{"formula": "orthorhombic AlSb", "sg": "No. 63", "experimental value": "AlSb (zincblende, F-43m): bulk modulus 58 GPa", "xc": "PET-OMat-S (machine-learned potential)", "K0 [GPa]": 37}
{"formula": "rhombohedral ordered Sc₀.₅In₀.₅N", "sg": "No. 166", "xc": "PET-OMAD-S (machine-learned potential)", "K0 [GPa]": 178}
{"formula": "orthorhombic Ru₂MoSi₆", "sg": "No. 71", "xc": "PET-OMat-S (machine-learned potential)", "K0 [GPa]": 176}
{"formula": "orthorhombic Sr₄BiSb", "sg": "No. 65", "xc": "MACE-MPA-0 (machine-learned potential)", "K0 [GPa]": 27}
{"formula": "tetragonal Sr₃Nb₂SnO₉", "sg": "No. 123", "xc": "SevenNet-l3i5 (machine-learned potential)", "K0 [GPa]": 156}
{"formula": "tetragonal La₃BiO₄Cl₄", "sg": "No. 107", "xc": "MACE-MPA-0 (machine-learned potential)", "K0 [GPa]": 59}
{"formula": "tetragonal PbSiGe₂", "sg": "No. 115", "xc": "PET-OMat-S (machine-learned potential)", "K0 [GPa]": 48}
{"formula": "trigonal ordered CuIn₀.₅Ga₀.₅O₂", "sg": "No. 164", "xc": "SevenNet-l3i5 (machine-learned potential)", "K0 [GPa]": 140}
{"formula": "2H-SiC", "experimental value": "SiC (phase not stated): bulk modulus 227 GPa", "xc": "DFT (PBEsol)", "K0 [GPa]": 223}
{"formula": "hexagonal ZnSe", "sg": "No. 194", "experimental value": "ZnSe (F-43m): bulk modulus 61.8 GPa", "xc": "PBE+D3", "K0 [GPa]": 77}
{"formula": "cubic Ba₂RuTaO₆", "sg": "No. 225", "xc": "DFT (PBEsol)", "K0 [GPa]": 188}
{"formula": "cubic ScS", "sg": "No. 225", "case": "lattice fixed to that of LaS", "xc": "WC", "K0 [GPa]": 8}
{"formula": "NaCl-type SrSe", "experimental value": "bulk modulus 45 GPa", "xc": "DFT (PBEsol)", "K0 [GPa]": 45}
{"formula": "monoclinic ordered Si₀.₅Ge₀.₅", "sg": "No. 8", "xc": "optB88-vdW", "K0 [GPa]": 71}
{"formula": "rock-salt BaSe", "sg": "Fm-3m", "experimental value": "bulk modulus 36 GPa (rock-salt)", "xc": "DFT (PBE)", "K0 [GPa]": 36}
{"formula": "cubic RuRhNiAl", "sg": "No. 216", "xc": "DFT (PBEsol)", "K0 [GPa]": 224}
{"formula": "triclinic SbAsNb₂O₈", "sg": "No. 1", "xc": "PET-OMat-S (machine-learned potential)", "K0 [GPa]": 61}
{"formula": "orthorhombic Hf₂PtGa", "sg": "No. 47", "xc": "MACE-MPA-0 (machine-learned potential)", "K0 [GPa]": 140}
{"formula": "cubic VCoSi", "sg": "No. 216", "xc": "DFT (PBEsol)", "K0 [GPa]": 209}
{"formula": "wurtzite ZnTe", "sg": "No. 186", "experimental value": "ZnTe (F-43m): bulk modulus 51 GPa", "xc": "BLYP", "K0 [GPa]": 38}
{"formula": "tetragonal LiCuS", "sg": "No. 111", "xc": "r2SCAN meta-GGA", "K0 [GPa]": 71}
{"formula": "cubic YP", "sg": "No. 225", "xc": "PET-MAD-S 1.6 (machine-learned potential)", "K0 [GPa]": 81}
{"formula": "Fe3In", "sg": "Pm-3m", "xc": "PET-OMat-S (machine-learned potential)", "K0 [GPa]": 124}
{"formula": "cubic Pt", "sg": "No. 225", "experimental value": "bulk modulus 277 GPa (isothermal)", "xc": "DFT (PBEsol)", "K0 [GPa]": 293}